First-principles data

DFT (r2SCAN) gives Zn2CdCaF8 (I-4) a volume of 12.5 Å³/atom. HSEsol predicts that In2Mg9O12 (C2/m) has a volume of 10.0 Å³/atom. DFT (r2SCAN) gives CoAuO2 (P63/mmc) a volume of 10.9 Å³/atom. DFT (PBEsol) predicts that BeNi2V (P63/mmc) has a volume of 10.8 Å³/atom. DFT (r2SCAN) predicts that AlBeNiCo (F-43m) has a volume of 10.3 Å³/atom. DFT (r2SCAN) predicts that NaBC7 (Pm) has a volume of 11.2 Å³/atom. DFT (r2SCAN) predicts that Lu12AlZr10O42P (Cm) has a volume of 15.2 Å³/atom. DFT (r2SCAN) gives ScCuAl2 (P4/mmm) a volume of 16.0 Å³/atom. DFT (r2SCAN) gives MnThSi (P4/nmm) a volume of 20.8 Å³/atom. hybrid DFT (HSE06) gives Ir3SrO6 (C2/m) a volume of 14.1 Å³/atom. DFT (r2SCAN) predicts that olivine-type Mg2SiS4 has a volume of 19.9 Å³/atom. DFT (r2SCAN) predicts that Ga2Ir2Ta (I4/mmm) has a volume of 15.1 Å³/atom. r2SCAN+U+rVV10 gives BiCuO2 (P2/c) a volume of 17.8 Å³/atom. r2SCAN+U predicts that nickel orthotellurate (R3) has a volume of 10.4 Å³/atom. Experimentally, Ni3TeO6 (R3) has a volume of 10.37 Å³/atom (292 K, diffraction). r2SCAN+rVV10 predicts that MoTaTe3I (Pmmn) has a volume of 26.6 Å³/atom. DFT (r2SCAN) gives Sr2GaPO8H4 (I-4) a volume of 11.3 Å³/atom. r2SCAN+rVV10 predicts that La2Cs2S3 (P-6m2) has a volume of 36.1 Å³/atom. DFT (r2SCAN) predicts that Ca4Sc2Ir3O4 (I4/mmm) has a volume of 14.7 Å³/atom. r2SCAN+U+rVV10 gives CuGe2O5 (P21/m) a volume of 12.3 Å³/atom. r2SCANh predicts that Cd6Cs4OS7 (P1) has a volume of 28.9 Å³/atom. r2SCAN+rVV10 predicts that Sn2Ru10Ti5Si3 (C2/m) has a volume of 14.0 Å³/atom. r2SCAN+rVV10 gives Al5GaSb4As2 (P-4m2) a volume of 26.8 Å³/atom. r2SCAN+rVV10 predicts that MgCaCs2F6 (Pm-3m) has a volume of 16.2 Å³/atom. DFT (r2SCAN) gives TiHf2O6 (Cc) a volume of 10.9 Å³/atom.